Crystal & Symmetry & Case & Method & Remark & Result & expt. \\
\hline
Hf3Co3GeSi2 & P-6 & - & PET-OMat-S (machine-learned potential) & without LO-TO splitting & maximum zone-center phonon frequency (no LO-TO splitting) 407 cm-1 & - \\
Sr4MgZn3 & Cmmm & - & DFT-r2SCAN & - & DOS near EF (about ±0.4 eV) 0.734 states/eV per atom; energy relative to the ordered P4/mmm structure -12.67 meV per atom & - \\
Ba2GaSe & Cmcm, #63 & - & DFT-r2SCAN & - & cell parameter a 4.779 Å; b lattice parameter 27.33 Å; unit-cell parameter c 4.549 Å; density 4.734 g/cm3; mean NN distance 3.141 Å; shortest Ba–X distance (X in the first shell) 3.282 Å & - \\
Ti3Mo3CN2 & P31m, #157 & - & PET-OMat-S (machine-learned potential) & - & incompressibility 216 GPa & - \\
KScS2 & P63/mmc, #194 & - & optB88-vdW & - & calculated bandgap 1.75 eV & - \\
GaAl2As3 & P3m1 & on the lattice of GaAl2P3 & HSE06@PBE & - & calculated bandgap 1.83 eV & - \\
Cd3GeO & Pm-3m, #221 & constrained to the Ca3GeO lattice & DFT-HSE06 & - & calculated bandgap 0.00 eV & - \\
Pb4CdS2Se3 & R3m & at 2 GPa & r2SCANh & doubtful & calculated Eg^dir 0.995 eV & - \\
CeCo2Al3 & P6/mmm, #191 & - & SevenNet-0 (machine-learned potential) & - & ΔHf -0.52 eV/atom & - \\
Nb8Au & I4/mmm, #139 & - & SevenNet-0 (machine-learned potential) & - & ΔHf -0.04 eV/atom & - \\
Ta3Ni & Pm-3n & - & MACE-MPA-0 (machine-learned potential) & without LO-TO splitting & maximum zone-center phonon frequency (no LO-TO splitting) 117 cm-1 & - \\
CaCu3O4 & Cmmm & - & optB86b-vdW+SOC & - & DOS near EF (about ±0.2 eV) 0.330 states/eV per atom; largest on-site spin moment 0.164 μB; maximum absolute m_orb over all atomic sites 0.032 μB & - \\
CsYMnCl6 & P312, #149 & - & DFT-PBEsol & - & net spin moment 0.56 μB/atom & - \\
Al2Zr2Se3S3 & Pm & - & DFT-PBEsol & - & V/N 20.4 Å3/atom & - \\
LaCo2B2 & I4/mmm & +3% uniaxial strain along [001], other dimensions held & DFT-r2SCAN & - & mean NN distance 2.204 Å; shortest B–X distance (X in the first shell) 1.978 Å; longest B–neighbour distance in the first coordination sphere 1.978 Å & - \\
Hf2Ni4ZnGa & P-3m1 & +1.6% uniaxial strain along [1-100] & DFT-r2SCAN & - & reflectivity R(λ = 589 nm) 47.02 %; real part of the complex refractive index at 589 nm 2.621; Im(ñ) at 589 nm 2.584; real part of the complex refractive index at 193 nm 1.390; Im(ñ) at 193 nm 2.210 & - \\
MgNbFe2 & Fm-3m, #225 & - & AM05 & - & DOS near EF (about ±0.2 eV) 1.028 states/eV per atom; Fermi-surface average of vF 2.266 10⁵ m/s; spin polarization near the Fermi level -64.12 %; largest on-site spin moment 0.491 μB & - \\
VCo3 & P63/mmc & - & DFT-PBEsol & - & V/N 10.4 Å3/atom & VCo3 (P6/mmm): volume = 11.21 Å³/atom (diffraction) \\
CaAgSb & P-6m2, #187 & - & vdW-DF3-opt2 & - & V/N 25.3 Å3/atom & CaAgSb (Pnma): volume = 24.75 Å³/atom (diffraction) \\
Ti2SiMoC4 & P3m1, #156 & -3% biaxial strain parallel to (0001), zero out-of-plane strain & DFT-HSE06 & - & DOS near EF (about ±0.4 eV) 0.238 states/eV per atom & - \\
NpOs2 & Fd-3m & - & DFT-HSE06 & - & V/N 17.9 Å3/atom & volume = 17.78 Å³/atom (diffraction) \\
Ti3Mn2Pd & P4/mmm, #123 & constrained to the Hf3Mn2Pd lattice & DFT-r2SCAN & doubtful: the average over energy may be far from the value at the Fermi level itself, and can even change the other way & DOS near EF (about ±0.2 eV) 0.359 states/eV per atom & - \\
chalcopyrite CdGeAs2 & - & (110) biaxial strain, ε = +0.75% & DFT-r2SCAN & - & V/N 25.6 Å3/atom & - \\
SiC & P3m1, #156 & (11-20) biaxial strain, ε = -1% & r2SCAN50 & - & calculated bandgap 5.11 eV & unstrained SiC (4H, P63mc): band gap = 3.26 eV (indirect) \\
Ni4Si & P4/nmm, #129 & - & DFT-PBEsol & - & ΔHf -0.22 eV/atom & - \\
Sc4AsSe3 & I4/mmm, #139 & - & SevenNet-0 (machine-learned potential) & - & incompressibility 75 GPa & - \\
Co4IrAl5 & P4/mmm, #123 & - & MS-B86bl & doubtful & spin polarization near the Fermi level -6.38 %; largest on-site spin moment 0.450 μB & - \\
HfSSe & P63mc & - & DFT-HSE06 & - & calculated bandgap 1.49 eV & - \\
Cr5Al2C3 & R-3m, #166 & - & BEEF-vdW & - & net spin moment 0.39 μB/atom & - \\
Mn2B & I4/mcm & +1.5% uniaxial strain along [100] & DFT-r2SCAN & - & DOS near EF (about ±0.2 eV) 0.777 states/eV per atom; ΔE vs. the undeformed cell 2.463 meV per atom; σ (uniaxial, tension positive) 6.284 GPa & - \\
ordered PtS1.6Se0.4 & P-3m1, #164 & +3% uniaxial strain parallel to [1-100] & HSE06+D3 & - & mean lateral strain ε_lat -1.802 % & - \\
Sc2Co3Si & P63/mmc, #194 & - & DFT-HSE06 & - & calculated bandgap 0.00 eV & - \\